## BaNi<sub>2</sub>Zn (R-3m), (0001) surface plane
PET-MAD (on structures that it relaxed, not DFT) results
NH<sub>3</sub> dissociation barrier starting from the gas-phase molecule, with energies and relaxed structures from a machine-learned interatomic potential: 0.00 eV
energy barrier for NH<sub>3</sub>(ads) dissociation from a machine learning force field (MLFF), with structures optimised by the same model: 0.64 eV

## Si: the Si(001) surface with 1 B, 2 Cl and 3 Si added, structure 1754ae
PBEsol results
total energy change from the initial state: -0.39 eV

## RbSrPd<sub>4</sub> (F-43m), (110) surface plane
DFT-r2SCAN results
work function Φ: 2.73 eV

## chalcopyrite copper gallium telluride (I-42d)
HSE06+D3 results
average volume per atom: 26.2 Å^3/atom

## calcium silicon nitride (CaSiN<sub>2</sub>) (I-42d)
DFT-r2SCAN results
average volume per atom: 12.0 Å^3/atom
measured: CaSiN2 (Pbca): volume = 12.11 Å³/atom (150 K, diffraction)

## alpha-strontium cyanamide (Pnma)
r2SCAN+rVV10 results
magnetic moment per atom: 0.00 μB per atom

## CuZnBr3 (C222), Se on Br's site
r2SCAN+rVV10 results
width of the acceptor-related luminescence band at room temperature: 0.29 eV
total Huang-Rhys (HR) factor of the defect centre: 17.5

## Sc<sub>2</sub>Mo<sub>3</sub>Ge<sub>4</sub> (Pnma)
DFT-r2SCAN results
magnetic moment per atom: 0.00 μB per atom

## CdI2-type magnesium iodide (P-3m1)
HSE06+D3 results
calculated smallest direct band-gap energy E<sub>g</sub>,dir: 4.88 eV
volumetric mass density: 4.77 g/cm3
decomposition energy (negative if stable): -705 meV per atom
measured: density = 4.43 g/cm³ (hexagonal)

## YPd (Cmcm)
DFT (LDA) results
ΔE<sub>f</sub>: -0.92 eV per atom
measured: YPd (phase not stated): formation enthalpy = -190 kJ/mol, or -0.984 eV/atom (298 K, high temperature calorimetry)

## lithium phosphate (Li<sub>3</sub>PO<sub>4</sub>) (P6<sub>3</sub>mc)
r2SCAN+rVV10 results
volumetric mass density: 2.54 g/cm3
decomposition energy (negative if stable): 16 meV per atom
atomization energy per atom: 5.08 eV per atom
measured: Li3PO4 (lithiophosphate): density = 2.48 g/cm³

## BaZn<sub>2</sub>F<sub>6</sub> (C2/m)
DFT-r2SCAN results
calculated bandgap: 5.21 eV